Calculated properties

r²SCAN run on Ca3Sc2(SeO3)6 in R-3c (remark: without LO-TO splitting) finished: top optical phonon = 867 cm⁻¹
r2SCAN+U run on Mn3Nb6O11 in P-3m1 (remark: without LO-TO splitting) finished: top optical phonon = 683 cm⁻¹
r²SCAN run on Ruddlesden-Popper Sr2TiO4 in I4/mmm (remark: without LO-TO splitting) finished: top optical phonon = 564 cm⁻¹ [experimental value: highest zone-centre phonon = 578 cm⁻¹ (powder, Raman)]
r²SCAN run on InRhF6 in R-3 (remark: without LO-TO splitting) finished: top optical phonon = 603 cm⁻¹
r²SCAN run on Hf6Pd7Al16 intermetallic in No. 225 (remark: without LO-TO splitting) finished: top optical phonon = 388 cm⁻¹
r²SCAN run on K2TiF6 (dipotassium hexafluorotitanate) in No. 225 (remark: has imaginary modes; without LO-TO splitting) finished: top optical phonon = 608 cm⁻¹ [experimental value: K2TiF6 (trigonal, P-3m1): highest zone-centre phonon = 614 cm⁻¹ (powder, Raman and INS)]
r²SCAN run on 24R-carborundum (remark: without LO-TO splitting) finished: top optical phonon = 964 cm⁻¹ [experimental value: SiC (3-layer polytype, F-43m): highest zone-centre phonon = 795 cm⁻¹ (Raman)]
r²SCAN run on 2H-silver gallate (remark: without LO-TO splitting) finished: top optical phonon = 700 cm⁻¹ [experimental value: AgGaO2 (3-layer polytype, R-3m): highest zone-centre phonon = 674 cm⁻¹ (powder, Raman)]
r²SCAN run on AgAsF6 (silver(I) hexafluoroarsenate) in No. 163 (remark: without LO-TO splitting) finished: top optical phonon = 730 cm⁻¹
r²SCAN run on tetragonal scheelite bismuth vanadium tetraoxide (remark: without LO-TO splitting) finished: top optical phonon = 825 cm⁻¹ [experimental value: BiVO4 (monoclinic scheelite (clinobisvanite), C2/c): highest zone-centre phonon = 826 cm⁻¹ (powder, Raman spectroscopy)]
r²SCAN run on RbLaW2O8 (rubidium lanthanum tungstate) in No. 12 (remark: without LO-TO splitting) finished: top optical phonon = 920 cm⁻¹
r²SCAN run on zinc hafnium oxide ZnHfO3 in No. 167 (remark: has imaginary modes; without LO-TO splitting) finished: top optical phonon = 752 cm⁻¹
r²SCAN run on Al2GeSe in I-42d (remark: without LO-TO splitting) finished: top optical phonon = 395 cm⁻¹
r²SCAN run on SrCa2SbN in No. 123 (remark: without LO-TO splitting) finished: top optical phonon = 324 cm⁻¹
r2SCAN+U run on zinc gallium chromium oxide ZnGaCrO4 in No. 74 (remark: without LO-TO splitting) finished: top optical phonon = 695 cm⁻¹
r2SCAN+rVV10 run on silver manganese tin telluride Ag2MnSnTe4 in No. 121 (remark: without LO-TO splitting) finished: top optical phonon = 195 cm⁻¹